| formula | space group | system | functional | remark | result | measured |
|---|---|---|---|---|---|---|
| defect chalcopyrite cadmium thioaluminate | - | - | r2SCAN, for one domain at 0 K | - | size of the longitudinal piezoelectric coefficient d along c 0.0 pC/N | - |
| LiMg2TcN4 | Cmc21, no. 36 | - | r2SCAN with independent particles and HSE06's gap | - | electronic permittivity by independent particles 5.82; Abbe number 10.8; spread of the onset of absorption between polarisations 0.14 eV; absorption coefficient at 589 nm 0.00 per μm | - |
| Rb2SnBr2Cl2 | I4/mmm, no. 139 | - | r2SCAN+rVV10 | without LO-TO splitting | top optical phonon 132 cm-1 | - |
| NaY2AgS4 | P2/m, no. 10 | - | r2SCAN | - | density 4.13 g/cm³; cohesive energy 4.83 eV/atom | - |
| Ta4BC3 | Cmcm | - | PBEsol | - | computed band gap 0.00 eV | - |
| La2O2(C4O4) | C2/m, no. 12 | - | HSE06 | - | computed least direct gap 4.28 eV | - |
| NaIrS2 | Fd-3m, no. 227 | - | r2SCAN+rVV10 | - | volume 17.2 Å³/atom | - |
| cubic titanium monocarbide | - | - | PBEsol, at 300 K with vibrations | - | volume at 300 K with vibrations by PBEsol 9.99 Å³ per atom | volume 10.13 Å³/atom (diffraction) |
| La3Sn | Pm-3m, no. 221 | - | PBE | - | density 6.92 g/cm³; energy above competing phases -16 meV/atom; cohesive energy 4.45 eV/atom; states at Fermi level 1.46 per eV per atom | - |
| CoNbTe2 | Cmce | element: Nb | PBE | - | field gradient Vzz at Nb 9.55 10²¹ V/m²; asymmetry η of the gradient at Nb 0.11; quadrupole coupling of ⁹³Nb 73.86 MHz; frequency of ⁹³Nb's highest NQR line 12.30 MHz | - |
| Cu2ZrGa | Fm-3m, no. 225 | - | PBEsol | - | logarithmic mean energy of the phonons that couple 9.8 meV; London penetration depth without defects 44 nm; coherence length without defects 1184 nm; product of λ and the phonons' mean square energy 89 meV² | - |
| hexagonal argentous oxide | - | - | r2SCAN+rVV10 | - | width of the hyperbolic range of photon energy 0.00 eV; chroma C* 12; lightness L* 63; redness a* 10; yellowness b* 5; least plasma energy over polarisations 4.56 eV | - |
| LuAu2 | I4/mmm, no. 139 | - | linear response in PBEsol | - | electron-phonon coupling λ 0.17 | - |
| tetragonal BaTiO3 | P4mm | - | the Bethe-Salpeter equation (on r2SCAN's bands) | - | total oscillator strength of the first bright exciton 2.53 per nm³; height of the lowest singlet exciton above the lowest triplet 27.2 meV; binding energy of the lowest singlet exciton by the Bethe-Salpeter equation 0.368 eV; height of the first bright exciton above the lowest singlet 0.000 meV | - |
| LiNdHoIn | F-43m, no. 216 | - | r2SCAN | - | density 6.63 g/cm³; states at Fermi level 0.66 per eV per atom | - |
| Li2Cd3SiAs4 | P-42m, no. 111 | start: r²SCAN | derived from G₀W₀@r2SCAN | - | computed mismatch between the G0W0 gap and 0.8 eV 0.17 eV | - |
| Sn2P2Se6 (tin selenohypodiphosphate) | P21/c, no. 14 | - | r2SCAN+rVV10 with independent particles and HSE06's gap, at long wavelengths | - | long-wave birefringence by independent particles 0.083; long-wave refractive index by independent particles 3.15 | - |
| Cu2P2SeS | P21 | - | r2SCAN | - | electronic permittivity 13.73; lowest optical vibration at Γ 63 cm⁻¹; highest vibration at Γ, with the longitudinal shift 467 cm⁻¹; polar coupling factor 1/ε∞ − 1/ε0 0.0072 | - |
| YBiTe | P4/nmm | - | r2SCAN | - | width of the hyperbolic range of photon energy 1.40 eV; chroma C* 9; lightness L* 65; redness a* 3; yellowness b* -9; least plasma energy over polarisations 0.97 eV | - |
| CaPt2Zn2 | I4/mmm, no. 139 | - | PBEsol | - | net moment 0.00 μB/atom | - |
| RbH2IBr2 | Cm, no. 8 | gap: HSE06, wavelength: 589, thickness: 500 | an independent-particle absorption spectrum with spin-orbit coupling (PBE, with HSE06's shift) | - | Abbe number with spin-orbit coupling 27.4 | - |
| SmThN2Br | P63mc, no. 186 | temperature: 300 | Boltzmann equation in PET-OMat, on a structure that the potential relaxed and DFT didn't | - | mean lattice thermal conductivity at 300 K by the Boltzmann equation in a learned potential 7.47 W/(m K); lattice thermal conductivity in its best direction at 300 K by the Boltzmann equation in a learned potential 10.26 W/(m K); lattice thermal conductivity in its worst direction at 300 K by the Boltzmann equation in a learned potential 1.88 W/(m K); ratio of the best direction's lattice thermal conductivity to the worst's at 300 K by the Boltzmann equation in a learned potential 5.46; mean lattice thermal conductivity with one isotope of each element at 300 K by the Boltzmann equation in a learned potential 7.66 W/(m K); mean width of the phonons, as a share of their frequency, at 300 K by the Boltzmann equation in a learned potential 1.4 % | - |
| LiInCl4 | P2/c, no. 13 | - | r2SCAN+rVV10 | - | net moment 0.00 μB/atom | - |
| Na3Ba2TaO6 | Fddd, no. 70 | temperature: 300 | Boltzmann equation in PET-MAD, on a structure that the potential relaxed and DFT didn't | - | mean lattice thermal conductivity at 300 K by the Boltzmann equation in a learned potential 1.47 W/(m K); lattice thermal conductivity in its best direction at 300 K by the Boltzmann equation in a learned potential 1.62 W/(m K); lattice thermal conductivity in its worst direction at 300 K by the Boltzmann equation in a learned potential 1.27 W/(m K); ratio of the best direction's lattice thermal conductivity to the worst's at 300 K by the Boltzmann equation in a learned potential 1.27; mean lattice thermal conductivity with one isotope of each element at 300 K by the Boltzmann equation in a learned potential 1.48 W/(m K); mean width of the phonons, as a share of their frequency, at 300 K by the Boltzmann equation in a learned potential 5.2 % | - |